First-principles data

trigonal ZrSi4C5 (space group P3m1, #156) | r2SCAN | formation energy: -0.2 eV/atom
rhombohedral Cd2Ga2O5 (space group R3m, #160) | SevenNet-l3i5 (machine-learned potential) | volume: 13 Å³/atom
cubic Gd3GaO (space group Pm-3m, #221) | PBEsol (remark: not the ground state) | formation energy: -1.5 eV/atom
Cr3Si (space group Pm-3n), -2.4% biaxial strain in the (001) plane | PBEsol+DMFT | largest lasting moment of a d shell in the paramagnet: 0.147 μB | largest instantaneous moment of a d shell: 1.901 μB | mass enhancement of the quasiparticles: 1.226
KLaTe2 (space group R-3m) | r2SCAN+D4 (remark: without LO-TO splitting) | highest zone-center phonon frequency: 149 cm-1
monoclinic MgCd2Se2Te (space group Cm, #8) | r2SCAN | theoretical smallest direct gap: 1.480 eV
cubic Cd3PbS4 (space group Pm-3m, #221) | LDA | volume: 21 Å³/atom
monoclinic Ca2ZnN2 (space group C2/m, #12) | PBEsol | volume: 16 Å³/atom; vs observed: Ca2ZnN2 (I4/mmm): volume = 16.26 Å³/atom (diffraction)